First-principles data

Formula  Symmetry  Case  expt.  Method  Remark  Theoretical E_gap [eV]
monoclinic Sc5SiSeS3  Cm  -  -  HSE06 hybrid DFT  -  0.00
rhombohedral PdAuSn6  R-3  -  -  HISS  -  0.00
RbK2Cu3As2  R-3m  -  -  DD-PBE0+SOC  -  2.12
tetragonal CFN  I4mm  -  -  HSE06+D3  -  7.60
In3BN2P2  P3m1  at 3 GPa  -  AM05  -  0.00
hexagonal zinc(II) sulfide  P6_3mc  uniaxial [1-100] strain of +2.25%, laterally clamped  unstrained ZnS (phase not stated): band gap = 3.6 eV (300 K)  DFT-LDA  -  1.96
monoclinic C13H10N4O5  C2  -  -  HSE06+D3(BJ)  -  2.88
tetragonal Sc2FeAlC  P4/mmm  P = 3 GPa  -  r2SCAN+rVV10  -  0.00
orthorhombic ordered Mg0.25Hg0.75Te  Amm2  -  -  HSE06 hybrid DFT  -  0.50
α-tin(II) sulfide  Pnma  under biaxial strain of +1.6% in the (001) plane  unstrained SnS (alpha-SnS, orthorhombic Pnma): band gap = 1.05 eV  LC-ωPBE  -  5.51
monoclinic ordered Ta1.5Nb0.5O5  Cm  (001)-plane biaxial strain: +1.6%, cell clamped out of plane  -  r2SCAN+rVV10  -  2.26
trigonal Zr2VS4Se2  P3m1  -  -  HSE06+D3(BJ)  doubtful  0.28
hexagonal UFe3B2  P6/mmm  under biaxial strain of +3% in the (0001) plane  -  PBEsol+SOC  -  0.00
monoclinic C12H6N2O2S2  P2_1/c  P = 6 GPa  -  GW (G0W0 from r2SCAN)  -  1.93
monoclinic Ba3Sr3Ir3Al2Ga  Cm  +1.6% uniaxial strain parallel to [010]  -  HSEsol  -  0.00
cubic Ba2HfNbO6  Fm-3m  under biaxial strain of +2% in the (111) plane  -  HSE06 hybrid DFT  -  0.00
Pb2Cd2SnSe5  P-1  at 3 GPa  -  optB88-vdW  -  0.45
MnFePd2Ni4  P4/mmm  +0.5% biaxial strain in the (001) plane  -  optB88-vdW  -  0.00
orthorhombic YAl  Cmcm  -  -  HSE06 hybrid DFT  doubtful: it relaxed to a cell whose proportions differ from the given one's by over 8%  0.00
orthorhombic CZGS  Ama2  under biaxial strain of -2% in the (001) plane  unstrained Cu2ZnGeS4 (orthorhombic, Pmn21): band gap = 2.04 eV  HSE06 hybrid DFT  doubtful: the cell may not be fully relaxed  1.53
triclinic C4H8N3O4As  P1  -  -  rev-vdW-DF2  -  3.38
rhombohedral SnPd3Te6  R3m  -  -  DFT-LDA  -  0.00
Pt2FeSi  Fmmm  -  -  DFT (PBEsol)  -  0.00
trigonal TiNb3Pd12  P-3m1  -  -  HSE03  -  0.00
orthorhombic ordered Ta0.125Nb0.875  Immm  -  -  HSE06 hybrid DFT  -  0.00
wolframite-type manganese molybdate  -  -  -  LC-ωPBE  -  6.52
rhombohedral MnPdTe  R3m  -  -  DFT (PBEsol)  -  0.00
rhombohedral LuCuO2  R-3m  -0.8% uniaxial strain parallel to [1-100]  -  r2SCAN meta-GGA  -  2.69
Pb3CdSe4  Amm2  at 2 GPa  -  LDA (VWN)  -  0.20
RbReO3Cl  P21/m  -  -  HSE06 hybrid DFT  doubtful  0.87
monoclinic ordered Sn0.2Ge0.8Te  Cm  +2% uniaxial strain parallel to [100]  -  DFT (PBEsol)  -  0.34
VGe2  P6222  -2% biaxial strain in the (0001) plane  -  optB86b-vdW  -  0.00